DFT results

compound	space group	system	experiment	functional	remark	volume [Å³/atom]
K2NiF4-type Ca2GeO4	I4/mmm	+1.5% biaxial strain in the (001) plane	unstrained Ca2GeO4 (Pnma): volume 14.46 Å³/atom (295 K, diffraction)	rigid-ion Morse (force field)	-	12
Fr9Bi2Sb	Immm	-	-	r2SCAN meta-GGA	-	54
lithium nickel carbide LiNi₃C	#221	-	-	DFT (PBEsol)	-	10
yttrium monoselenide (YSe)	#186	-	YSe (Fm-3m): volume 23.76 Å³/atom (diffraction)	BLYP	doubtful: it relaxed to a cell whose proportions differ from the given one's by over 8%	34
intermetallic Ta₆WMo	#139	-	-	PET-OMAD-S (machine-learned potential)	-	17
lithium chloride (LiCl)	#186	-	LiCl (Fm-3m): volume 17.00 Å³/atom (diffraction)	DFT-LDA	-	19
copper ruthenium bromide CuRuBr₆	#12	-	-	rev-vdW-DF2	doubtful	26
intermetallic NbMo₅	#65	-	-	HSE06 hybrid DFT	-	16
EuPd3B	Pm-3m	-	volume 14.78 Å³/atom (diffraction)	HISS	-	16
barium germanide Ba₃Ge₄	#65	biaxially strained by -0.5% in the (001) plane	unstrained Ba3Ge4 (Cmmm): volume 31.12 Å³/atom (diffraction)	PET-MAD-S 1.6 (machine-learned potential)	-	31
nickel monogermanide (NiGe)	#198	-	NiGe (Pnma): volume 13.40 Å³/atom (diffraction)	r2SCAN meta-GGA	-	13
rubidium(I) oxide (Rb₂O)	#141	-	Rb2O (Fm-3m): volume 25.52 Å³/atom (diffraction)	AM05	-	29